DFT-LDA predicts that AlCr in Fd-3m has a maximum local spin moment of 1.256 μB. GGA-PBEsol predicts that Mn3S2Se in P63mc has a magnetization M of 2.46 μB/atom. MACE-MPA-0+D3(BJ) (machine-learned potential) gives Al2TeSe in P-6m2 a bulk modulus K of 28 GPa. GGA-PBEsol predicts that Ca3Re2O7 in I4/mmm has a bulk modulus K of 188 GPa. HSE predicts that Zn3Sn3SeTe5 in P2/m (on the lattice of Pb3Zn3SeTe5) has a computed E_g of 0.00 eV. r²SCAN predicts that BaSrRh2O6 in P3m1 (+2.4% biaxial strain in the (0001) plane) has a (0001) out-of-plane strain of -0.312 %. DFT-LDA gives Hg3Mg3Se2Te4 in P3m1 (remark: doubtful: it includes the strain energy of another functional's geometry) a heat of formation of -0.57 eV/atom. DFT-LDA gives Sn3Ge3Cl16 in P1 (+1.5% uniaxial strain along [100]) an effective mass of electrons of 1.41 m₀. PET-OMat-S (machine-learned potential) predicts that FeRh4AuGa2 in P4/mmm (remark: doubtful: it relaxed to a cell whose proportions differ from the given one's by over 8%) has an elastic stiffness constant C44 of 94.57 GPa, a Poisson's ratio (Voigt–Reuss–Hill average) of 0.370, a polycrystalline longitudinal elastic wave velocity v_l of 4.719 km/s, a transverse acoustic velocity v_T in polycrystalline form of 2.143 km/s and a Debye temperature (elastic) of 295.3 K. HSE gives LiAg8 in P-3m1 (on the lattice of Ag8Cu) a computed E_g of 0.00 eV. MS-PBEl gives VMnCoS4 in Cm (spins up-up-down) a maximum local spin moment of 1.371 μB. PET-OMat-S (machine-learned potential) gives Bi2SnTi6 in P-62m an elastic stiffness constant C44 of 40.05 GPa, a Poisson's ratio (Voigt–Reuss–Hill average) of 0.385, a polycrystalline longitudinal elastic wave velocity v_l of 4.173 km/s, a transverse acoustic velocity v_T in polycrystalline form of 1.804 km/s and a Debye temperature (elastic) of 223.4 K. r²SCAN gives TaCrCa2O6 in C2/m a magnetization M of 0.30 μB/atom. rVV10 predicts that C14H8O2 in P21/c (at 1 GPa) has a volume per atom of 9.0 Å3/atom. When C14H8O2 (P21/c) at ambient pressure is measured, the volume is 9.93 Å³/atom (260 K, diffraction). SCAN gives B5SbAs4 in R3m a computed smallest direct gap of 1.893 eV. SevenNet-0 (machine-learned potential) gives AuIrHf in Cmcm a bulk modulus K of 179 GPa. AM05 predicts that Mo in Im-3m (+2.4% uniaxial strain along [001]) has an average DOS within approximately ±0.2 eV of the Fermi level of 0.625 states/eV per atom, an average electron speed at the Fermi level of 7.915 10⁵ m/s and a uniaxial normal stress (compression negative) of 9.667 GPa. PBE0-1/3 gives NaBe2Zn2P3 in R-3m (R-3m order with 100% unlike pairs) a median energy of optical excitations of 6.437 eV. HSE gives CoAg2Sb8 in P-1 (on the lattice of CoNi2Sb8) a computed E_g of 0.00 eV. HSE gives MoNbHf4Se6Te6 in P1 (remark: doubtful: it includes the strain energy of another functional's geometry) a heat of formation of -0.97 eV/atom. PET-OMAD-S (machine-learned potential) predicts that AuCaBa2 in Pmmn has a lowest zone-center optical phonon frequency (negative if imaginary) of 15.74 cm^-1. HSE predicts that GaNi5P in P4/mmm (+0.8% biaxial strain in the (100) plane) has a computed E_g of 0.00 eV. r²SCAN gives Ni3La2 in P-3m1 a volume per atom of 22.9 Å3/atom. Experimentally, Ni3La2 (Cmce) has a volume of 19.68 Å³/atom (diffraction). GGA-PBEsol gives SnZnAsP in I212121 (+2.4% uniaxial strain along [100]) an elastic strain energy of 2.648 meV/atom and a uniaxial normal stress (compression negative) of 1.585 GPa. HSEsol predicts that Zn3PdBa in Pm-3m has a computed E_g of 0.00 eV. PET-OMat-S (machine-learned potential) predicts that Hf6Si2BC in C2/m has a VRH shear modulus G of 84.08 GPa, a Young's modulus E in the Hill approximation of 213.5 GPa, a Poisson's ratio (Voigt–Reuss–Hill average) of 0.270, a polycrystalline longitudinal elastic wave velocity v_l of 4.854 km/s, a transverse acoustic velocity v_T in polycrystalline form of 2.726 km/s and a Debye temperature (elastic) of 352.1 K. HSE predicts that Cu2Sr2O5 in Pbam (-2% uniaxial strain along [001]) (remark: doubtful) has a computed smallest direct gap of 0.943 eV. r2SCAN+rVV10 predicts that Zn2Ni4Sc3 in C2/m has an average DOS within approximately ±0.2 eV of the Fermi level of 0.535 states/eV per atom. evGW0@PBEsol gives Sn4HfS8Se2 in P3m1 a computed E_g of 1.46 eV. r²SCAN predicts that HgZn5Sc2 in Amm2 has a heat of formation of -0.31 eV/atom. AM05 predicts that Hf4Ru3Zn in P4/mmm (at 4 GPa) has an average DOS within approximately ±0.2 eV of the Fermi level of 0.266 states/eV per atom. r²SCAN gives Cu3V in P63/mmc (on the lattice of VPd3) a transverse acoustic velocity v_T in polycrystalline form of 2.018 km/s and a Debye temperature (elastic) of 275.4 K.